First-principles data

Cs3AgF4 (space group Immm), (100) surface, 4.0 Å film by r2SCAN+rVV10 -> theoretical band gap 2.6 eV
rhombohedral V3Cr4 (11-20) surface (space group R3m), 4.0 Å film by DFT-PBEsol -> theoretical band gap 0.0 eV
orthorhombic Rh2Ge (space group Pnma) by DFT-HSE06 -> theoretical band gap 0.0 eV
Bi3SbS6, (110) film, about 8 Å thick (on the ordered crystal's own axes), with Se for the outermost S by HSEsol -> theoretical band gap 1.1 eV
trigonal MgZn2O3 (10-10) surface (space group P-3m1), 7.8 Å film by HSE12s -> theoretical band gap 2.8 eV; vs measured: MgZn2O3 (alloy, P63mc): band gap 3.99 eV (film, optical transmission)
Cd2Zn3SSe4 (space group C2), (100) surface, 4.6 Å film by HISS -> theoretical band gap 2.6 eV
cubic PbF3 (001) surface (space group Fm-3m), 13.5 Å film by DFT-HSE06 -> theoretical band gap 3.4 eV
tetragonal Y2ScZn (space group P4mm) by DFT-HSE06 -> theoretical band gap 0.0 eV